GGA-PBE gives α′-NaV2O5 a cell parameter a of 3.598 Å, a unit cell dimension b of 11.370 Å and a cell parameter along the c axis of 5.092 Å. When it is measured, a = 11.316, b = 3.611, c = 4.797 Å (alpha' high-temperature orthorhombic, 300 K, X-ray diffraction, on the paper's own axes).